DFT results

DFT (r2SCAN) predicts that InCrO2 (C2/m) (biaxial ε_∥ = +0.75%, (010) plane) has a volume per atom of 13 Å³ per atom. DFT (PBEsol) predicts that Sr2FeCrSe6 (Fm-3m) has a volume per atom of 23 Å³ per atom. rVV10 gives Mo2Re2S7Se (P3m1) (external pressure of 1.5 GPa) a volume per atom of 18 Å³ per atom. HSE06+D3 gives C2HgN2O2 (C2/m) a volume per atom of 15 Å³ per atom. MACE-MPA-0 (machine-learned potential) gives BaSr3Pt4Te4 (C2/m) (under uniaxial strain of -1% in the [010] direction) a volume per atom of 28 Å³ per atom. PET-OMAD-S (machine-learned potential) predicts that MgAu5Ag2 (I4/mmm) has a volume per atom of 17 Å³ per atom. DFT (PBEsol) gives Sn3GeTe4 (R3m) a volume per atom of 30 Å³ per atom. DFT (PBEsol) gives K2MnS2 (Ibam) a volume per atom of 26 Å³ per atom. As measured, K2MnS2 (Ibam) has a volume of 27.06 Å³/atom (diffraction). HISS predicts that Zr2InN (P63/mmc) (+0.8% biaxial strain in the (0001) plane) has a volume per atom of 17 Å³ per atom. DFT (LDA) gives NpNi2Si2 (I4/mmm) (remark: not the ground state) a volume per atom of 14 Å³ per atom. DFT (PBEsol) predicts that V3Al2C2N3 (R3m) has a volume per atom of 9 Å³ per atom. hybrid DFT (HSE06) predicts that Nb5W4Co (P4/mmm) (biaxial ε_∥ = -3%, (100) plane) (remark: not the ground state; doubtful) has a volume per atom of 16 Å³ per atom.